First-principles data

At the PBE+D3(BJ) level, Mo3SnS8 in Imm2 (+2.25% biaxial strain in the (010) plane) shows a cell parameter a of 3.300 Å, a b lattice parameter of 23.57 Å, a lattice parameter c of 5.927 Å, a ρ of 4.777 g/cm^3, a mean NN distance of 2.439 Å and a minimum first-shell distance around S of 2.405 Å.

According to vdW-DF2, SbB7N8 in P-6m2 (remark: doubtful: it includes the strain energy of another functional's geometry) has a formation energy per atom of 0.2 eV per atom.

According to rev-vdW-DF2, rhombohedral SnAs2Se2Te2 in R3m (at the lattice parameters of SnSb2Se2Te2) has a mean NN distance of 2.872 Å and an average nearest-neighbor distance at the 6-coordinate As site of 2.959 Å.

According to GGA-PBEsol, ZnCd3Te4 in P-43m has a cell parameter a of 6.385 Å, a ρ of 5.824 g/cm^3 and a mean NN distance of 2.708 Å.

At the GGA-PBE level, In3AlP3As in R3m shows a cell parameter a of 8.327 Å, a lattice parameter c of 10.23 Å, a ρ of 4.374 g/cm^3 and a mean NN distance of 2.485 Å.

At the GGA-PBE level, a 2D form of Bi2Sb2Te3Se3 (under an in-plane biaxial strain of -0.8%) shows a mean NN distance of 2.894 Å, a vertical distance between the top and bottom atoms of 7.738 Å, a minimum first-shell distance around Sb of 2.691 Å and a largest Sb–ligand distance in the first coordination shell of 3.360 Å.

According to PBEsol0, trigonal Ge5Si3 in P3m1 (uniaxial strain ε = -2.4% along [11-20]) has a calculated electronic band gap of 1.1 eV.

At the r²SCAN level, K2PdC2 in P-3m1 shows a conduction-band effective mass of 0.39 m0.

At the PET-MAD-S 1.6 (machine-learned potential) level, HfNbGe4 in F222 shows a V/N of 17 A^3/atom.

At the HSE06@PBE level, tetragonal Hf2SnSiO8 in I-4m2 (+1.5% equibiaxial strain in (001)) shows a calculated electronic band gap of 5.1 eV.

At the PET-OMat-S (machine-learned potential) level, Hf4CN3 in Pm-3m (at 7.5 GPa) shows a modulus of rigidity (Hill average) of 167.6 GPa, an E_Hill of 419.0 GPa, an elastic modulus C11 of 599.1 GPa, an elastic modulus C12 of 119.2 GPa, an elastic modulus C44 of 131.4 GPa and a Poisson's ratio (Hill) of 0.250.

At the GGA-PBEsol level, HfTiN2 in P4/mmm (+1.5% shear strain between [110] and [001]) shows an electronic density of states near the Fermi level (within about 0.4 eV) of 0.375 states/eV per atom.

At the GGA-PBE level, orthorhombic Sr2ZrO4 in Pbam (+0.5% equibiaxial strain in (010)) shows a V/N of 15 A^3/atom.

At the GGA-PBE level, rock-salt LaN in Fm-3m shows a V/N of 19 A^3/atom. Measurements on it find a volume of 18.62 Å³/atom (diffraction).

According to GGA-PBE, a sheet of Hf2Se3S has an EA of 5.0 eV.

At the GGA-PBE level, tetragonal Mn2FeNi in P4/mmm (uniaxial strain ε = -1.5% along [110]) shows a magnetic moment of 1.9 μ_B/atom.

At the PET-MAD-S 1.6 (machine-learned potential) level, hexagonal Nb3Te4 in P63/m shows a modulus of rigidity (Hill average) of 30.30 GPa, an E_Hill of 76.53 GPa, an elastic modulus C11 of 70.97 GPa, an elastic modulus C12 of 36.03 GPa, an elastic modulus C13 of 42.95 GPa and an elastic modulus C33 of 114.1 GPa.

According to GGA-PBE, orthorhombic Ba2Fe4P3Br3 in Amm2 (uniaxial strain ε = +3% along [100]) has an electronic density of states near the Fermi level (within about 0.4 eV) of 0.629 states/eV per atom, a spin polarisation near the Fermi level of -31.59 % and a max. atomic spin moment m_s of 2.441 μB.

According to SevenNet-0 (machine-learned potential), Sr3ZrTi2O9 in P-3m1 (-3% uniaxial strain along [0001]) has a strain energy per atom of 8.128 meV atom⁻¹ and a σ (uniaxial, tension positive) of -6.608 GPa.

According to r²SCAN, monoclinic LaYH2O4 in Pm has a hole effective mass (harmonic mean over directions) of 2.214 m0.

According to GGA-PBE, tetragonal LaNbO4 in P-4m2 has a hole effective mass (harmonic mean over directions) of 6.504 m0.

According to GGA-PBEsol, Nb2CGe in R-3m has an electronic density of states near the Fermi level (within about 0.2 eV) of 0.595 states/eV per atom and a mean carrier speed at the Fermi energy of 4.847 10⁵ m/s.

According to GGA-PBEsol, W2MoC3 in P-6m2 has an electronic density of states near the Fermi level (within about 0.2 eV) of 0.171 states/eV per atom.

At the EAM (force field) level, B2 NiAl in Pm-3m (at 12 GPa) shows a V/N of 11 A^3/atom. As measured, NiAl (Pm-3m) at ambient pressure has a volume of 11.96 Å³/atom (diffraction).